DFT results

crystal & symmetry & theory & result & experiment \\
\hline
pyrochlore KO6Os2 & - & r²SCANh & spin moment of osmium 0.88 μ_B & - \\
CuP2 & P21/c & PBE+D3 & volume per atom 15.5 Å³ per atom & volume 16.14 Å³/atom (diffraction) \\
B3KO5 & P21/c & DFT-r2SCAN & ΔEf -2.59 eV/atom & K2B6O10 (phase not stated): formation enthalpy -1107.4 kcal/mol (polycrystal, 298 K, solution calorimetry) \\
MoO7TeZn2 & P21 & r²SCAN, corrected for spin-orbit coupling & ΔEf -1.69 eV/atom & - \\